With rVV10, we obtain for TaS2 [R-3m] (-2.4% uniaxial strain along [1-100], other dimensions held) (remark: without LO-TO splitting) a top optical phonon of 366 cm⁻¹. Experiment gives unstrained TaS2 (2H, P63/mmc) a highest zone-centre phonon of 404 cm⁻¹ (single crystal, 300 K, Raman spectroscopy).
Calculations on W4Rh [I4/m] with DFT-PBEsol (remark: without LO-TO splitting) yield a top optical phonon of 195 cm⁻¹.
Calculations on CdInAlSe3Te [P1] (+3.6% uniaxial strain along [100]) with DFT-PBEsol (remark: without LO-TO splitting) yield a top optical phonon of 348 cm⁻¹.
Calculations on rhombohedral graphite (C) [R-3m] (at 2 GPa) with r2SCAN+rVV10 (remark: without LO-TO splitting) yield a top optical phonon of 1600 cm⁻¹. Measurements on C (diamond, Fd-3m) at ambient pressure find a highest zone-centre phonon of 1332 cm⁻¹ (single crystal, T2g, Raman).